{"formula": "tetragonal bismuth(III) oxychloride", "sg": "P4/nmm", "case": "[001] axis strained uniaxially by -1%", "xc": "MACE-MPA-0+D3(BJ) (machine-learned potential)", "cell volume per atom [Å³/atom]": 18.5, "measured": "unstrained BiOCl (P4/nmm): volume 18.52 Å³/atom (diffraction)"}
{"formula": "WMoS4", "sg": "Pm", "xc": "LDA", "near-Fermi-level density of states (DOS, window half-width ≈ 0.4 eV) [states/eV per atom]": 0.318}